DFT results

Within DFT-LDA, SnGe2C [P3m1] is found to have a lowest optical phonon at the zone centre (negative if imaginary) of 42.37 cm⁻¹.

Within DFT (PBEsol), NbTaK2O6 [P4/mmm] is found to have a calculated smallest direct gap of 1.804 eV.

Within MACE-MPA-0 (machine-learned potential), MoCrN2 [P-3m1] (at 8 gigapascals) is found to have a volume of 9.1 Å³ per atom.

Within DFT (PBEsol), CrCsF3 [C2/m] is found to have a net moment of 0.80 μB per atom.

Within DFT (r2SCAN), a 2D sheet of ZrSn2S6 (lattice fixed to that of Sn2GeS6) is found to have an electron affinity of 5.69 eV.

Within HSE06@PBE, ordered Sn0.5Si0.5O2 [P2] (+1.5% uniaxial deformation along [010]) is found to have a calculated band gap of 4.55 eV.

Within DFT (PBEsol), In2Mn3Re3C2 [P-4m2] (remark: not the ground state) is found to have a volume of 13.0 Å³ per atom.

Within DFT (PBE), ZnRhY2 [P4/mmm] is found to have a bulk modulus of 79 GPa.

Within DFT (PBE), HfVTiN3 [P-3m1] (P-3m1 order with 33% unlike pairs) (remark: doubtful: it includes the strain energy of another functional's geometry) is found to have an energy of formation of -1.45 eV per atom.

Within SevenNet-0 (machine-learned potential), Na3InO2 [Pmmm] is found to have a bulk modulus of 33 GPa.

Within PBE+D3(BJ), Cd5S2Se2Te [I-4m2] is found to have an energy of formation of -0.61 eV per atom.

Within AM05, RbSbF6 [R-3] (-1.2% (10-10) biaxial strain) is found to have a volume of 17.5 Å³ per atom.

Within Stillinger-Weber (force field), ordered Cd0.75Hg0.25Te [P3m1] is found to have a volume of 33.9 Å³ per atom.

Within DFT (PBE), hexagonal Na3Sb (+0.8% (0001) biaxial strain) (remark: without LO-TO splitting) is found to have a top optical phonon of 200 cm⁻¹.

Within SevenNet-0 (machine-learned potential), ordered Sn0.1Si0.4Ge0.5 [Cm] (-3% uniaxial deformation along [001], cell otherwise fixed) is found to have an energy relative to the unstrained cell of 7.055 meV/atom and a uniaxial stress, positive in tension of -3.369 GPa.

YTaBr7F [P1] was studied in SevenNet-l3i5+D3(BJ) (machine-learned potential), where its shear modulus (Hill average) equals 4.42 GPa, its Young's modulus (Hill average) equals 11.83 GPa and its Poisson's ratio (Hill average) equals 0.339.

Within DFT (PBE), Sc2RuBiO6 [R3] is found to have a net moment of 0.10 μB per atom.

Within HSE06@PBE, In2Ga2SSe3 [P3m1] is found to have a calculated band gap of 1.27 eV.

GaCuTe2 [P4/mmm] was studied in DFT (PBEsol), where its energy of formation equals -0.07 eV per atom. In experiments on GaCuTe2 (I-42d), the formation enthalpy is -168.2 kJ/mol.

NiIrMn6N2 [P4/mmm] (at 5 gigapascals) was studied in DFT-LDA, where its change in volume equals -1.424 %.

Within DFT (PBE), KIn2CSb [P4mm] (+1.5% biaxial strain in the (001) plane) (remark: doubtful) is found to have a density of states within about 0.2 eV of the Fermi level of 0.343 states/eV per atom and an energy relative to the unstrained cell of 3.044 meV/atom.

AuAlS2 [P63/mmc] was studied in SevenNet-0 (machine-learned potential), where its lowest optical phonon at the zone centre (negative if imaginary) equals 34.10 cm⁻¹.

Within LAK, spinel FeCr2S4 [Fd-3m] (at 5 GPa) is found to have a net moment of 0.29 μB per atom. Experiment gives FeCr2S4 (normal spinel, Fd-3m) at ambient pressure a saturation moment per atom of 0.2686 μB (single crystal, 4.2 K, SQUID magnetometry).

MoSeTe [R3m] (sheared by +6.75% between the [1-100] and [11-20] axes) was studied in PET-OMat-S+D3(BJ) (machine-learned potential) (remark: without LO-TO splitting), where its top optical phonon equals 320 cm⁻¹.